First-principles data

## Zr3GaC (Pm-3m)
PET-OMat-S (machine-learned potential) results
wavenumber of the lowest-lying optical phonon at the Brillouin zone centre (negative if imaginary): 123.1 1/cm

## Ca2ScBiO6 (Fm-3m)
QSGW results
calculated energy gap: 5.52 eV

## VHg (Pm-3m)
MACE-MPA-0 (machine-learned potential) results
remark: not the ground state
isotropic shear modulus μ (Hill approximation): 28.62 GPa
E_VRH: 77.31 GPa
ΔE relative to P21/m: 237.8 meV atom⁻¹
Poisson's ratio (Voigt–Reuss–Hill average): 0.351

## tetragonal triuranium silicide
MS-PBEl results
density of states within about 0.2 eV of the Fermi energy: 1.988 states/eV per atom
ΔE relative to Fmmm: 0.640 meV atom⁻¹

## silver dimolybdate (P-1)
r2SCAN+rVV10 results
calculated lowest direct band-gap energy E_dir: 1.760 eV
experiment: smallest direct gap 2.71 eV (diffuse reflectance)

## Y2STeH2 (P-3m1)
r²SCAN results
atomic volume: 17.3 Å³ per atom

## Co2SSe2 (R-3m)
rev-vdW-DF2 results
crystallographic density Dx: 6.443 g/cm^3
mean nearest-neighbor separation: 2.337 Å
a-axis lattice constant: 3.391 Å
length of lattice vector c: 23.91 Å
average nearest-neighbor distance at the 6-coordinate Co site: 2.367 Å

## Mg2Hg3ZnS6 (P3m1)
PBEsol results
compression modulus: 61 GPa

## Nb4ZrC3 (P63/mmc)
OFR2 results
density of states within about 0.4 eV of the Fermi energy: 0.561 states/eV per atom

## BaLaFeSnO6 (Pc)
PBEsol results
remark: not the ground state
wavenumber of the lowest-lying optical phonon at the Brillouin zone centre (negative if imaginary): 67.25 1/cm

## Hf2PtSi2 (C2/m), using the Hf2NiSi2 cell parameters
PBEsol results
Debye temperature from elastic constants: 323.0 K

## Ba2HgAs2 (Cmc21), ε_biax = -1.6% in the (001) plane
M08-SO results
calculated lowest direct band-gap energy E_dir: 1.772 eV

## In2AsSb2P5 (I-4m2)
PBEsol results
calculated energy gap: 0.00 eV

## TiSi3O8 (P2/m)
PBEsol results
calculated energy gap: 1.20 eV

## Ru2CuAl6 (C2/m), ordered C2/m structure
r2SCAN+SOC results
density of states within about 0.4 eV of the Fermi energy: 0.446 states/eV per atom
ΔE vs. Immm order: -0.916 meV atom⁻¹

## RbBaHgBi (F-43m)
WC results
calculated energy gap: 0.61 eV

## C6H16O14 (P-1), at a pressure of 1 GPa
HSE06+D3 results
atomic volume: 7.0 Å³ per atom
experiment: C6H16O14 (P-1) at ambient pressure: volume 7.50 Å³/atom (295 K, diffraction)

## Mo2V2C3 (R3m), at a pressure of 16 GPa
PBEsol results
atomic volume: 9.8 Å³ per atom

## V3S2Se4 (P3m1), using the Mo3S2Se4 cell parameters
PBEsol+DMFT results
calculated energy gap: 0.00 eV

## Hg2Cd4S3Se3 (P3m1), ε_biax = +0.8% in the (0001) plane
HSE06 results
strain along the (0001) plane normal: -0.667 %

## ordered CGe0.25Si1.75 (P3m1)
LDA results
remark: doubtful: it includes the strain energy of another functional's geometry
formation energy: 0.70 eV atom⁻¹

## LiInGeSe4 (I-4)
GAM results
formation energy: -0.51 eV atom⁻¹

## NpN (Fm-3m)
OFR2 results
density of states within about 0.2 eV of the Fermi energy: 1.994 states/eV per atom
Fermi velocity averaged over the Fermi surface: 1.573 10⁵ m/s
spin polarization ratio near the Fermi energy: 70.65 %
largest local spin magnetic moment μ_spin: 2.762 μB
experiment: ordered moment 1.4 μB (for Np)

## post-perovskite magnesium metasilicate, +2.4% [100] uniaxial strain, lateral dimensions fixed
PBEsol results
strain energy: 7.839 meV atom⁻¹
axial stress under uniaxial loading (tensile positive): 13.00 GPa